Computed values

[MS2] RuAl (R-3m): calculated energy gap = 0.0 eV; vs lab value: RuAl (Pm-3m): band gap 0 eV (metallic, no gap)
[r2SCAN] orthorhombic HfTi₃N₂(010) slab (Amm2), film thickness 10.4 Å: D(E) averaged from about 0.2 eV below to about 0.2 eV above E_F = 0.664 states/eV per atom
[r2SCAN+D3(BJ)-ATM] rhombohedral Ti₂Cl₃Br₃ (R3), two-dimensional crystal, 2-layer-thick film (remark: doubtful: the run may have ended in a false, metastable or unconverged electronic or spin state): D(E) averaged from about 0.2 eV below to about 0.2 eV above E_F = 0.750 states/eV per atom, spin polarization ratio near the Fermi energy = 100 %
[rev-vdW-DF2] trigonal ZrSSe (P3̄m1), two-dimensional crystal, 4-layer-thick film: cleaving energy = 0.4 J m⁻²
[HSE06@PBE] ZnSiCl₆, two-dimensional crystal: calculated energy gap = 5.3 eV
[LDA] orthorhombic Si₄Ge₃Sn (Pmm2), neutral vacant Ge site (next to 2 Ge and 2 Sn), supercell size: 32 atoms: calculated gap between the highest occupied and lowest unoccupied levels = 0.000 eV
[optB88-vdW] rhombohedral GeSb₂Se₄ (R3m), neutral vacant Sb site (site 2 of 2), 28-atom supercell, elemental reference states (remark: doubtful: it includes the strain energy of another functional's geometry): E_f = 0.8 eV
[PBEsol] orthorhombic hafnium titanate (HfTiO₄) (P2₁2₁2), (010) surface, film thickness 10.1 Å: electron affinity = 3.9 eV
[EAM (force field)] Cu (Fm-3m), (110) surface, 5.1 Å film: surface energy per unit area = 1.5 J m⁻²; vs lab value: Cu (Fm-3m): mean surface energy 1.78 J/m²
[PBE] monoclinic Ga₂Al₃NP₄ (Cm) (remark: doubtful): electron band mass = 0.19 m0
[PBEsol] tetragonal NbRu₂Ir (P4/mmm), neutral vacant Ir site, supercell size: 32 atoms: average outward relaxation of the first-neighbor shell around the defect = -0.021 Å, largest displacement of a host atom = 0.042 Å
[PBEsol] zinc-blende InAs (F-43m) (remark: doubtful: the k-mesh, or the interpolation on it, may be too coarse): G_VRH = 18.68 GPa, Young's modulus E in the Hill approximation = 50.43 GPa, single-crystal elastic constant C11 = 73.82 GPa, single-crystal elastic constant C12 = 46.82 GPa, single-crystal elastic constant C44 = 23.23 GPa, Poisson's ratio (Hill) = 0.349; vs lab value: shear modulus 28 GPa, Young's modulus 74 GPa, C11 83.3 GPa (single crystal, 300 K), C12 45.3 GPa (cubic, 298 K), C44 39.6 GPa (single crystal, 298 K, adiabatic), Poisson's ratio 0.28 (polycrystal)
[PBE] La3LuO6 (Cm) (remark: doubtful): direction-averaged hole mass m_h (harmonic mean) = 1.341 m0
[LDA] alpha-stannous oxide (P4/nmm), Sb at the Sn position, 6.25% Sb doping: D(E) averaged from about 0.4 eV below to about 0.4 eV above E_F = 0.062 states/eV per atom
[rev-vdW-DF2] SnSb2Te4 (R-3m), sheet, 2 layers: ionisation energy = 4.9 eV
[PBE+D3] rhombohedral MgZnO₂(101̄0) slab (R3̄m), film thickness 3.5 Å (remark: doubtful: it includes the strain energy of another functional's geometry): surface energy per unit area = 1.8 J m⁻²